Calculations on C8O4Se2 (Pnnm) with r2SCAN+D3(BJ) yield a mean electron mass of 2.22 m_e.

With DFT (r2SCAN), we obtain for Ti2PdNiSi4 (Pm) (-3.6% uniaxial strain along [010]) a longest distance from Si to its first shell of neighbours of 3.230 Å and a mean transverse strain of 2.258 %.

Calculations on In3S4 (Fd-3m) with HSE12s yield a volume of 23.8 Å³/atom. Experimentally, In3S4 (Fd-3m) has a volume of 22.02 Å³/atom (diffraction).

Calculations on AlRh2Mn (P4/mmm) with DFT (PBEsol) yield an energy of formation of -0.63 eV/atom.

With hybrid DFT (HSE06), we obtain for Ga3Al5P7As (R3m) (+1.5% biaxial strain in the (0001) plane) a strain normal to the (0001) plane of -0.635 %.

Calculations on FeCaSrBaO6 (I-4m2) with DFT (PBEsol) yield a density of states within about 0.4 eV of the Fermi level of 0.490 states/eV per atom, a spin polarisation near the Fermi level of -41.55 % and a largest spin moment on one atom of 2.205 μB.

Calculations on AgPd5 (C2/m) (+2% biaxial strain in the (001) plane) with DFT (r2SCAN) yield a volume of 15.6 Å³/atom.

With WC, we obtain for NiLaSb (P6_3/mmc) (+3.6% biaxial strain in the (10-10) plane) a calculated band gap of 0.00 eV.

Calculations on XeF4 (I4/m) (at 4 GPa) with r2SCAN+D3(BJ)-ATM yield a volume of 13.5 Å³/atom.

Calculations on ordered CdS0.5Se0.5 (Pmmn) with MS0 (remark: doubtful: it includes the strain energy of another functional's geometry) yield an energy relative to the I41/amd order of -1.356 meV/atom.

With MEAM (force field), we obtain for VNi (P4/mmm) (+0.5% uniaxial strain along [001]) a volume of 12.4 Å³/atom.

With DFT (r2SCAN), we obtain for UMn2Ge2 (I4/mmm) (+2.4% biaxial strain in the (001) plane) a net moment of 2.09 μB/atom. In experiments on unstrained UMn2Ge2 (I4/mmm), the saturation moment per atom is 1.23 μB (single crystal, pulsed-field magnetisation along the easy c axis).

With DFT (r2SCAN), we obtain for PbMoO4 (I41/a) (at 16 GPa) a mean electron mass of 0.92 m_e.

Calculations on PtIrFe6Ti8 (I4/mmm) (-1% biaxial strain in the (110) plane) with PET-MAD-S 1.6 (machine-learned potential) yield a volume of 13.2 Å³/atom.

With BEEF-vdW, we obtain for Pd2MoTi3 (P-3m1) (at 8 GPa) a density of states within about 0.4 eV of the Fermi level of 1.011 states/eV per atom.

With DFT (PBEsol), we obtain for AlGa3NSb3 (Pmm2) an energy of formation of -0.01 eV/atom.

Calculations on VNiO4 (Imma) with DFT (r2SCAN) yield an energy of formation of -1.87 eV/atom.

With DFT (PBEsol), we obtain for NiMnSrSi2 (C2) (on the lattice of SrMnNiGe2) a density of states within about 0.4 eV of the Fermi level of 0.665 states/eV per atom, a spin polarisation near the Fermi level of -14.17 % and a largest spin moment on one atom of 1.772 μB.

With DFT (LDA), we obtain for Al4Ga2Sb3As3 (P3m1) an energy of formation of -0.25 eV/atom.

With WC, we obtain for copper cadmium germanium sulfide (Pmn2_1) (at 12 GPa) a calculated smallest direct gap of 0.897 eV. In the lab, Cu2CdGeS4 (orthorhombic, Pmn21) at ambient pressure shows a band gap of 2.05 eV.

Calculations on AlZnCo2Rh2Ti2 (P4mm) with HSE03 yield a density of states within about 0.4 eV of the Fermi level of 0.266 states/eV per atom, a spin polarisation near the Fermi level of 43.24 % and a largest spin moment on one atom of 1.454 μB.

With AM05, we obtain for CuAu-I-type MnPt (+3% biaxial strain in the (100) plane, other dimensions held) (remark: doubtful: the run may have ended in a false, metastable or unconverged electronic or spin state) a density of states within about 0.4 eV of the Fermi level of 0.595 states/eV per atom.

Calculations on Al3SiCP2N (Pm) with DFT (PBEsol) yield a hole mass (harmonic mean over directions) of 0.402 m_e.

With DFT (PBEsol), we obtain for Bi2ScKO6 (R3) a calculated smallest direct gap of 0.571 eV.

Calculations on 2H-cuprous aluminate (P6_3/mmc) (+6.75% shear strain between [1-100] and [0001]) with hybrid DFT (HSE06) yield a mean distance to the nearest neighbour of 1.878 Å, a shortest distance from Cu to its first shell of neighbours of 1.870 Å and a longest distance from Cu to its first shell of neighbours of 1.870 Å.

With DFT (PBEsol), we obtain for NiPd5Si6 (C2/m) a density of states within about 0.4 eV of the Fermi level of 0.367 states/eV per atom.

With r2SCAN+D3(BJ), we obtain for MgRuIn (Amm2) a volume of 16.7 Å³/atom.

With vdW-DF3-opt2, we obtain for C8H19AlCl2N2 (P21) (remark: doubtful: it includes the strain energy of another functional's geometry) an energy of formation of -0.32 eV/atom.

With SevenNet-l3i5 (machine-learned potential), we obtain for AlGa4N2As3 (R3m) (+1% uniaxial strain along [1-100]) an energy relative to the unstrained cell of 0.325 meV/atom and a uniaxial stress, positive in tension of 0.545 GPa.

With SevenNet-0 (machine-learned potential), we obtain for GaAlZn4O7 (P6_3/mmc) a volume of 11.4 Å³/atom.

With PET-OMat-S (machine-learned potential), we obtain for Hg2STe (Pmc21) (on the lattice of Cd2STe) a shear modulus (Hill average) of 9.62 GPa, a Young's modulus (Hill average) of 26.93 GPa, a Poisson's ratio (Hill average) of 0.400, a longitudinal speed of sound in a polycrystal of 2.766 km/s, a transverse speed of sound in a polycrystal of 1.131 km/s and an elastic Debye temperature of 121.4 K.

Calculations on CrNa2F6 (P-3) with DFT (r2SCAN) yield a largest spin moment on one atom of 1.970 μB.